{"compound": "WTiMo2Te8", "space_group": "Pmm2", "method": "mBEEF", "remark": "doubtful: the cell's symmetry or starting geometry may have kept it from a lower structure", "density of states within about 0.4 eV of the Fermi level [states/eV per atom]": 0.464}
{"compound": "PbSi6C", "space_group": "P3m1", "method": "PBEsol", "bulk modulus [GPa]": 58}
{"compound": "Ba4PN", "space_group": "P2/m", "method": "LDA", "remark": "doubtful: it includes the strain energy of another functional's geometry", "formation energy [eV/atom]": -0.72}
{"compound": "FeCl4", "space_group": "Cmmm", "method": "r²SCAN+rVV10", "calculated band gap [eV]": 0.00}
{"compound": "InGa3Te3S", "space_group": "P3m1", "system": "+2% biaxial strain in the (0001) plane", "method": "r²SCAN+D3(BJ)", "calculated band gap [eV]": 0.62}
{"compound": "Rh2In3Sn", "space_group": "Fmm2", "method": "MACE-MPA-0 (machine-learned potential)", "transverse speed of sound in a polycrystal [km/s]": 2.093, "elastic Debye temperature [K]": 254.9}
{"compound": "A15 Mo3Sn", "space_group": "Pm-3n", "system": "-3% biaxial strain in the (001) plane, other dimensions held", "method": "HSE06", "remark": "without LO-TO splitting", "highest zone-center phonon frequency [cm-1]": 290}
{"compound": "CdMgZnSSe2", "space_group": "Cc", "method": "PBEsol", "longitudinal speed of sound in a polycrystal [km/s]": 4.324, "transverse speed of sound in a polycrystal [km/s]": 2.092, "elastic Debye temperature [K]": 241.8}
{"compound": "lead aluminate", "space_group": "P6_322", "method": "MS2", "hole mass (harmonic mean over directions) [m_e]": 3.307}
{"compound": "CuGa3As2Se2", "space_group": "P-4m2", "method": "r²SCAN", "volume [Å³/atom]": 22.3}
{"compound": "zircon-type hafnium orthosilicate", "expt.": "thermal conductivity 13.3 W/(m K) (polycrystal, 97.6% dense, 303 K, laser flash and hot disk)", "method": "r²SCAN", "mean lattice thermal conductivity at 300 K [W/(m K)]": 20.18, "lattice thermal conductivity across the c axis at 300 K [W/(m K)]": 19.54, "lattice thermal conductivity along the c axis at 300 K [W/(m K)]": 21.45, "mean lattice thermal conductivity at 300 K with a single isotope of each element [W/(m K)]": 20.32}
{"compound": "BaAg2Sn2", "space_group": "I4/mmm", "method": "r²SCAN", "formation energy [eV/atom]": -0.43}
{"compound": "NbW3Si8", "space_group": "Pmmm", "method": "HSE06", "lowest optical phonon at the zone centre (negative if imaginary) [cm⁻¹]": 143.0}
{"compound": "SrCaCd4O6", "space_group": "C2", "method": "PBEsol", "transverse speed of sound in a polycrystal [km/s]": 2.801, "elastic Debye temperature [K]": 391.1}
{"compound": "LiSePS", "space_group": "Pm", "method": "vdW-DF2", "volume [Å³/atom]": 21.9}
{"compound": "ordered Si0.5Ge0.375Sn0.125", "space_group": "Cm", "system": "-3% biaxial strain in the (001) plane, other dimensions held", "method": "HSE06", "energy relative to the unstrained cell [meV/atom]": 22.50, "mean in-plane stress, positive in tension [GPa]": -5.427}
{"compound": "K3AuI2", "space_group": "I4/mmm", "method": "LDA", "formation energy [eV/atom]": -1.16}
{"compound": "alpha-ZrSi", "space_group": "Pnma", "expt.": "volume 17.41 Å³/atom (diffraction)", "method": "PBEsol", "volume [Å³/atom]": 17.3}
{"compound": "disodium oxide", "space_group": "Pnma", "method": "PBEsol", "remark": "without LO-TO splitting", "highest zone-center phonon frequency [cm-1]": 386}
{"compound": "MgSc2Pd3", "space_group": "P4/mmm", "system": "at 10 GPa", "method": "r²SCAN", "lowest optical phonon at the zone centre (negative if imaginary) [cm⁻¹]": 93.33}
{"compound": "HfMoSe3Te", "space_group": "P3m1", "method": "TM", "remark": "doubtful: it includes the strain energy of another functional's geometry", "formation energy [eV/atom]": -0.84}
{"compound": "MnHgSeTe", "space_group": "Cm", "method": "r²SCAN", "calculated band gap [eV]": 0.17}
{"compound": "Cd4HgSSe4", "space_group": "R3m", "system": "-0.8% biaxial strain in the (0001) plane", "method": "PET-MAD-S 1.6 (machine-learned potential)", "lowest optical phonon at the zone centre (negative if imaginary) [cm⁻¹]": 19.95}
{"compound": "CsKAuAs", "space_group": "Ama2", "method": "PBEsol", "volume [Å³/atom]": 32.4}
{"compound": "BiSbTe3", "space_group": "Pmn2_1", "method": "r²SCAN+D4", "remark": "doubtful", "mean electron effective mass [m_e]": 0.23}
{"compound": "perovskite potassium tantalum oxide", "system": "+1% uniaxial strain along [111]", "expt.": "unstrained KTaO3 (Pm-3m): volume 12.69 Å³/atom (298 K, diffraction)", "method": "r²SCAN", "volume [Å³/atom]": 12.8}
{"compound": "Ca3SiO", "space_group": "Imma", "method": "PBEsol", "shear modulus (Hill average) [GPa]": 32.25, "Young's modulus (Hill average) [GPa]": 82.92, "Poisson's ratio (Hill average)": 0.286, "longitudinal speed of sound in a polycrystal [km/s]": 6.328, "transverse speed of sound in a polycrystal [km/s]": 3.466, "elastic Debye temperature [K]": 421.6}
{"compound": "HfSnO4", "space_group": "P-42_1m", "method": "PET-OMAD-S (machine-learned potential)", "volume [Å³/atom]": 12.3}
{"compound": "D022 vanadium trialuminide", "system": "+0.8% uniaxial strain along [100]", "method": "PBEsol", "density of states within about 0.2 eV of the Fermi level [states/eV per atom]": 0.252, "mean Fermi velocity [10⁵ m/s]": 1.991, "energy relative to the unstrained cell [meV/atom]": 0.555, "uniaxial stress, positive in tension [GPa]": 1.528}
{"compound": "CsClF2", "space_group": "Pnnm", "method": "r²SCAN", "remark": "doubtful", "mean electron effective mass [m_e]": 3.48}
{"compound": "TiTaMoRu", "space_group": "P4mm", "method": "r²SCAN", "formation energy [eV/atom]": -0.43}
{"compound": "Lu2O2Te", "space_group": "P-3m1", "system": "-1% biaxial strain in the (10-10) plane", "method": "PET-OMat-S (machine-learned potential)", "energy relative to the unstrained cell [meV/atom]": 2.296, "mean in-plane stress, positive in tension [GPa]": -2.125}